Computed values

| crystal | symmetry | system | method | remark | result | measured |
|---|---|---|---|---|---|---|
| 2H-MnBaO₃ | P6₃/mmc | - | DFT-r2SCAN | - | ΔEf -2.62 eV/atom | - |
| BiLiCl₂Br₂ | Cmmm | ultrathin sheet, 3 ML | r2SCAN+rVV10 | - | cleavage energy 0.24 J m⁻² | - |
| NiRuSi₂ | P4/mmm | (110) facet, 8.2 Å thick layer | DFT-PBE | - | E_vac − EF 4.70 eV | - |
| RuSe₂ | Pa-3 | (001) facet, 5.9 Å thick layer | HSE06@PBE | - | theoretical energy band gap 1.20 eV | bulk RuSe2 (Pa-3): band gap 0.9 eV |
| ordered In₀.₄Al₀.₆As | Cm | neutral As(Al) defect (site 3 of 3), relative to the pure elements, supercell of 30 atoms | DFT-r2SCAN | doubtful | E_f 2.49 eV | - |
| AlInO₃ | C2/m | - | MACE-MPA-0+D3(BJ) (machine-learned potential) | - | bulk modulus K 149 GPa | - |
| Hf2TiVO8 | Pm | Cl substituting for O (site 3 of 8), 1 in 16 | DFT-PBEsol | - | total spin moment per cell 3 Bohr magnetons; maximum atom-resolved spin moment 1.160 Bohr magnetons | - |
| α-PbO2-type SnO2 | Pbcn | (001) surface, 13.1 Å film | DFT-r2SCAN | - | electron affinity χ 6.46 eV | SnO2 (P42/mnm): electron affinity 4.8 eV |
| HfZrTi2Si4 | Pm | In substituting for Si (site 3 of 4), 6.25% In | DFT-PBE | - | lattice parameter a 5.199 Å; length of lattice vector b 3.751 Å; lattice parameter c 6.786 Å; average distance from the impurity site to the 9 nearest atoms 2.779 Å; relative change in volume per atom 2.134 % | - |
| tetragonal BaO₂ | - | (110) facet, 10.7 Å thick layer | DFT-r2SCAN | doubtful: the cell, or its vacuum, may be too small for this result | electron affinity χ 0.44 eV | - |
| ordered CoGe₀.₂₅Si₀.₇₅ | R3 | Mn(Co) defect (next to 6 Co, 1 Ge and 6 Si), 1-in-16 replacement | DFT-PBE | - | lattice parameter a 6.346 Å; lattice parameter c 7.835 Å; average distance from the impurity site to the 13 nearest atoms 2.578 Å; relative change in volume per atom 0.546 % | - |
| paraelectric SbSI | Pnma | - | HSE06@PBE | - | theoretical maximum bandgap in the neighbourhood of the Fermi energy 2.293 eV; theoretical energy gap between occupied and unoccupied states 2.293 eV | band gap 1.88 eV |
| full-Heusler Mn₂VSi | - | (110) facet, 5.9 Å thick layer | DFT-PBE | doubtful | density of states within about 0.2 eV of the Fermi energy 0.829 states/eV per atom; spin polarization near the Fermi level -38.49 %; maximum atom-resolved spin moment 2.055 Bohr magnetons | - |
| SnCuNi₂ | Ama2 | (100) facet, 6.4 Å thick layer | DFT-r2SCAN | doubtful: it includes the strain energy of another functional's geometry | surface formation energy 1.30 J m⁻² | - |
| CoRh | R-3m | (10-10) facet, 4.5 Å thick layer | DFT (LDA) | - | net magnetization 1.16 μB/atom | - |
| AlZnV₂ | P4/mmm | - | DFT-PBEsol | - | lattice parameter a 2.591 Å; lattice parameter c 8.056 Å; D_calc 5.963 g/cm³; mean nearest-neighbour distance 2.591 Å; min. internuclear distance 2.591 Å | - |
| GeSi3 | P3m1 | Mg substituting for Si (next to 1 Ge and 3 Si), 1 in 27 | DFT-PBE | doubtful: it includes the strain energy of another functional's geometry | energy of substitution 1.73 eV | - |
| CuAu₂ | P-3m1 | (0001) facet, 6.6 Å thick layer | DFT-PBEsol | - | theoretical energy band gap 0.00 eV | - |
| ordered In₀.₆Al₀.₂Ga₀.₂P | Cm | (010) facet, 8.1 Å thick layer | HSE06@PBE | - | electron affinity χ 3.84 eV | - |
| FeMoP | Pnma | (010) facet, 7.3 Å thick layer | DFT-PBEsol | doubtful | density of states within about 0.2 eV of the Fermi energy 1.101 states/eV per atom | - |
| hcp Co | P63/mmc | - | DFT-PBEsol | - | V/N 10.3 Å³/atom | volume 11.07 Å³/atom (diffraction) |
| ZnLi₂GeO₄ | C2/m | (010) facet, 4.4 Å thick layer | HSE06@PBE | - | ionization potential (IP) 6.83 eV | - |
| Zn₃SeTe₂ | P3m1 | - | DFT-PBEsol | doubtful | mean electronic dielectric constant ε∞ 9.074; orientationally averaged refractive index in the long-wavelength limit 3.012 | - |
| NaKGeF₆ | F-43m | (110) facet, 8.8 Å thick layer | DFT-PBE | - | mean nearest-neighbour distance 1.976 Å; z_max − z_min of the slab's atomic positions 8.412 Å; min. internuclear distance 1.794 Å | - |